Computed values

NaBiF6 (R-3); r2SCAN+rVV10 (remark: without LO-TO splitting); top optical phonon 565 cm⁻¹
LaCuGeTe2Se (Cmcm); r2SCAN+rVV10 (remark: without LO-TO splitting); top optical phonon 167 cm⁻¹
K3Na2F5 (I4/mmm); DFT (r2SCAN) (remark: without LO-TO splitting); top optical phonon 370 cm⁻¹
sodium magnesium phosphate (I-4); r2SCAN+rVV10 (remark: without LO-TO splitting); top optical phonon 1039 cm⁻¹
Li2BiSbO6 (C2); DFT (r2SCAN) (remark: without LO-TO splitting); top optical phonon 641 cm⁻¹
Rb3TlCl4 (P4/mmm); r2SCAN+rVV10 (remark: without LO-TO splitting); top optical phonon 168 cm⁻¹
Ra2MgF6 (Fm-3m); DFT (r2SCAN) (remark: without LO-TO splitting); top optical phonon 498 cm⁻¹
BaZrB2O6 (Pmn21); DFT (r2SCAN) (remark: without LO-TO splitting); top optical phonon 1452 cm⁻¹
K2Na2Se3S3 (P21); r2SCAN+rVV10 (remark: without LO-TO splitting); top optical phonon 380 cm⁻¹
OsSbAs (Pmn21); DFT (r2SCAN) (remark: without LO-TO splitting); top optical phonon 284 cm⁻¹
potassium azide (P2/m); DFT (r2SCAN) (remark: without LO-TO splitting); top optical phonon 2151 cm⁻¹ [experimental value: KN3 (I4/mcm): highest zone-centre phonon 2002 cm⁻¹ (infrared)]
HgGaBSe4 (I-4); r2SCAN+rVV10 (remark: without LO-TO splitting); top optical phonon 592 cm⁻¹
Cs2KTlF6 (Fm-3m); DFT (r2SCAN) (remark: without LO-TO splitting); top optical phonon 476 cm⁻¹
tungsten oxytribromide (C2/m); DFT (r2SCAN) (remark: without LO-TO splitting); top optical phonon 506 cm⁻¹
CsAuSe (Cmcm); r2SCAN+rVV10 (remark: without LO-TO splitting); top optical phonon 233 cm⁻¹
Ba2ZrTiO6 (P4mm); DFT (r2SCAN) (remark: without LO-TO splitting); top optical phonon 756 cm⁻¹
LiBaCoH6 (R3m); DFT (r2SCAN) (remark: without LO-TO splitting); top optical phonon 1840 cm⁻¹
Ca2P2O7 (C2/m); hybrid DFT (HSE06) (remark: without LO-TO splitting); top optical phonon 1120 cm⁻¹
LaCuTeSe (P21/m); DFT (r2SCAN) (remark: without LO-TO splitting); top optical phonon 179 cm⁻¹
cesium hexafluorostannate (P-3m1); hybrid DFT (HSE06) (remark: without LO-TO splitting); top optical phonon 560 cm⁻¹
In2GaAlP4 (I-42m); DFT (r2SCAN) (remark: without LO-TO splitting); top optical phonon 406 cm⁻¹
Mg2TaN3 (Immm); DFT (r2SCAN) (remark: without LO-TO splitting); top optical phonon 693 cm⁻¹
PbLaLuS4 (Pnma); DFT (PBEsol) (remark: without LO-TO splitting); top optical phonon 313 cm⁻¹
strontium aluminosilicate (P-3); DFT (r2SCAN) (remark: without LO-TO splitting); top optical phonon 1180 cm⁻¹